Simulation summary

Crystal, Symmetry, Functional, Result, experiment
Na3VB6O13, "P212121, no. 19", AM05, cell parameter a 7.742 Å; b 10.292 Å; lattice parameter c 12.822 Å, "a = 7.736, b = 10.188, c = 12.57 Å (273 K, diffraction, on the paper's own axes)"
lithium gallate, "Pna21, no. 33", vdW-DF2, cell parameter a 5.522 Å; b 6.464 Å; lattice parameter c 5.158 Å, "a = 5.402, b = 6.372, c = 5.007 Å (orthorhombic wurtzite-like, 300 K, Pna21 setting, on the paper's own axes)"
monoclinic potassium lutetium tungstate, -, r²SCAN, cell parameter a 10.632 Å; b 10.267 Å; lattice parameter c 7.485 Å; crystallographic angle β 130.82 degrees, "a = 10.576, b = 10.214, c = 7.487 Å (single crystal, single-crystal X-ray diffraction, on the paper's own axes)"
hexagonal chromium monohydride, -, revPBE, cell parameter a 2.685 Å; lattice parameter c 4.363 Å, "a = 2.719, c = 4.433 Å (powder, 8 K, neutron diffraction)"
L21 Cu2NiSn, -, vdW-DF3-opt2, cell parameter a 6.031 Å, a = 5.984 Å (D0_3)
bixbyite-type thulium(III) sulfide, -, rev-vdW-DF2, cell parameter a 12.459 Å, a = 12.489 Å (diffraction)
ScNi, "Pm-3m, no. 221", HSE, cell parameter a 3.153 Å, "a = 3.171 Å (polycrystal, X-ray diffraction)"
ErPt2, "Fd-3m, no. 227", r²SCAN+D3, cell parameter a 7.564 Å, a = 7.575 Å (diffraction)
baddeleyite-type hafnium oxide, -, revTPSS, cell parameter a 5.099 Å; b 5.217 Å; lattice parameter c 5.264 Å; crystallographic angle β 99.28 degrees, "a = 5.116, b = 5.172, c = 5.295 Å (on the paper's own axes)"
KSb5S8, "Pc, no. 7", optB86b-vdW, cell parameter a 8.223 Å; b 19.420 Å; lattice parameter c 11.987 Å; crystallographic angle β 131.54 degrees, -
Hg7InS6Cl5, "P-1, no. 2", BEEF-vdW, cell parameter a 7.758 Å; b 11.109 Å; lattice parameter c 14.351 Å; interaxial angle alpha 110.56 degrees; crystallographic angle β 107.15 degrees; γ 91.22 degrees, -
CsBa2SnS4Cl, "P21/c, no. 14", HSE06+D3, cell parameter a 9.884 Å; b 8.741 Å; lattice parameter c 12.367 Å; crystallographic angle β 90.74 degrees, -
Ruddlesden–Popper Sr3Ti2O7, "I4/mmm, no. 139", GGA-PBE, cell parameter a 3.932 Å; lattice parameter c 20.469 Å, "a = 3.901, c = 20.339 Å (Rietveld refinement of powder X-ray diffraction)"
BaV2O5(SeO3), "Pnma, no. 62", GGA-PBEsol, cell parameter a 13.944 Å; b 5.352 Å; lattice parameter c 8.962 Å, "a = 13.929, b = 5.379, c = 8.985 Å (296 K, diffraction, on the paper's own axes)"
chalcopyrite manganese germanium diphosphide, -, SCAN, cell parameter a 5.551 Å; lattice parameter c 10.608 Å, -
LuNi2B2C, I4/mmm, r²SCAN, cell parameter a 3.446 Å; lattice parameter c 10.537 Å, a = 3.472 Å (298 K)